formula; space group; system; theory; remark; result; experiment
Sr2NF (strontium nitride fluoride); R-3m, No. 166; (11-20) slab, 5.7 Å thick layer; PBE; -; ionization potential (IP) 2.45 eV; -
Sb2S3 (antimony sulfide); R-3m, No. 166; -; r²SCAN+D3(BJ); -; "cell parameter a 3.882 Å; lattice constant c 27.77 Å; crystallographic density Dx 4.670 g/cc; mean distance to the closest neighbouring atom 2.701 Å; mean interlayer spacing ⟨d⟩ 9.257 Å"; Sb2S3 (black, Pnma): density = 4.6 g/cm³ (298 K)
marcasite-type ruthenium diantimonide; Pnnm, No. 58; neutral Ru-on-Sb antisite, biaxially strained by +0.8% in the (001) plane, cell of 24 atoms; r²SCAN; -; "net spin magnetization integrated over the cell 1.008 Bohr magnetons; maximum local spin moment 0.842 Bohr magnetons"; -
(110) B1 indium(III) nitride surface; -; 9.8 Å thick layer; PBE; -; calculated VBM–CBM gap 0.00 eV; bulk InN (phase not stated): band gap = 0.7 eV (approximate, revised value)
ordered Al0.5In0.5P; P-4m2, No. 115; -; r²SCAN+rVV10; -; calculated VBM–CBM gap 1.89 eV; Al0.5In0.5P (alloy, F-43m): smallest direct gap = 2.69 eV (film, 5 K)
MgCd4S4Te; I-4m2; (100) surface, 4.3 Å film; WC; -; electron affinity χ 3.41 eV; -
CsRb; P21/m; (010) surface, 8.4 Å film; PBEsol; -; specific surface energy 0.08 J/m²; -
ordered Si2.5Ge0.5N4; Pm, No. 6; -; PBE0@PBE; -; "calculated maximum bandgap in the neighbourhood of the Fermi energy 6.238 eV; calculated gap between the highest occupied and lowest unoccupied levels 6.238 eV"; -
NbPbS2; P63/mmc, No. 194; Te replacing S, substitution level 1/16; LDA; -; DOS within ~0.4 eV of EF 0.311 states/eV per atom; -
Ti2CSi; Pmc21; -; PBEsol; -; bulk modulus 203 GPa; -
Zr2Pt3S2Se8; P-3m1, No. 164; Br replacing S, substitution level 1/6; vdW-DF; -; DOS within ~0.4 eV of EF 0.191 states/eV per atom; -
(100) TiVO4 surface; Cmmm, No. 65; 9.7 Å thick layer; PBE; doubtful: it includes the strain energy of another functional's geometry; specific surface energy 0.61 J/m²; -